Calculations on C4H4GaI3N2 [P-1, no. 2] ((010) plane strained biaxially by -3.6%) with r2SCAN+D3(BJ) yield a lattice constant a of 6.929 Å, a lattice parameter b of 9.450 Å, a c-axis lattice parameter of 9.107 Å, a ρ_calc of 3.422 g/cm^3, a mean NN distance of 1.492 Å and a minimum distance from C to its nearest neighbors of 1.081 Å. Experiment gives C4H4GaI3N2 (P-1) a = 7.149, b = 9.399, c = 9.517 Å (single crystal, 123 K, single-crystal X-ray diffraction, on the paper's own axes).

Calculations on VW2Se4Te2 [P3m1, no. 156] with r2SCAN+rVV10 yield an enthalpy of formation of -0.5 eV atom⁻¹.

With DFT (LDA), we obtain for alpha-tetrathiafulvalene (C6H4S4) [P2_1/c, no. 14] (at 2 gigapascals) a theoretical Eg (direct) of 0.942 eV.

Calculations on Y2Fe3RuGe4 [C222, no. 21] with MACE-MPA-0 (machine-learned potential) yield an incompressibility of 96 GPa.

With DFT-HSE06, we obtain for Mn2SnSe4 [I-42m, no. 121] (remark: doubtful: it includes the strain energy of another functional's geometry) an enthalpy of formation of -0.7 eV atom⁻¹.

Calculations on SrZnC2O6 [R-3, no. 148] with r2SCAN+D3(BJ)-ATM yield an enthalpy of formation of -2.0 eV atom⁻¹.

Calculations on CoNiCu3 [Cm] with DFT-r2SCAN yield a theoretical energy band gap of 0.0 eV.

Calculations on MnCl2 [Cmc21] with rVV10 yield a net spin moment of 0.0 μ_B/atom.

Calculations on Ti3FeO6 [Cmc21] with PET-OMat-S (machine-learned potential) yield a mean atomic volume of 10 Å³ per atom.

Calculations on Cr2SnC [R3m, no. 160] with HISS yield a density of states within about 0.2 eV of the Fermi energy of 0.243 states/eV per atom, a spin polarisation in the vicinity of the Fermi level of 60.88 % and a maximum local spin moment of 3.316 μ_B.

With DFT-HSE06, we obtain for Cd3HgZnS5 [R3m, no. 160] a lattice constant a of 4.099 Å, a c-axis lattice parameter of 50.50 Å, a ρ_calc of 5.176 g/cm^3 and a mean NN distance of 2.489 Å.

With GFN1-xTB (tight binding), we obtain for Ti3NiS6 [R-3, no. 148] ((0001) plane strained biaxially by +1.6%) (remark: doubtful: it relaxed to a cell whose proportions differ from the given one's by over 8%) an E(ε) − E(0) of 3.389 meV atom⁻¹ and a direction-averaged in-plane stress σip (positive for tension) of 1.527 GPa.

With DFT-HSE06, we obtain for ordered SnSe0.25S0.75 [Pm, no. 6] (ε_biax = -3.6% in the (010) plane, all other strains zero) a theoretical Eg (direct) of 0.750 eV. As measured, SnSe0.25S0.75 (alloy, orthorhombic, Pnma) has a smallest direct gap of 1.2 eV (film, UV-Vis transmission).

Calculations on BaAg2As2 [I4/mmm, no. 139] with TPSS yield a mean atomic volume of 23 Å³ per atom. Experimentally, BaAg2As2 (I4/mmm) has a volume of 23.02 Å³/atom (295 K, diffraction).

Calculations on HfV2In [P4/mmm, no. 123] with PET-OMat-S (machine-learned potential) (remark: not the ground state) yield a Voigt–Reuss–Hill shear modulus of 44.30 GPa, an E_VRH of 116.9 GPa, an elastic constant C11 of 153.6 GPa, an elastic constant C12 of 81.81 GPa, an elastic constant C13 of 96.09 GPa and an elastic constant C33 of 119.9 GPa.

Calculations on C7H7IN2O [P-1] with rVV10 (remark: doubtful) yield a harmonic average of the effective mass of holes over crystal directions of 2.902 m₀.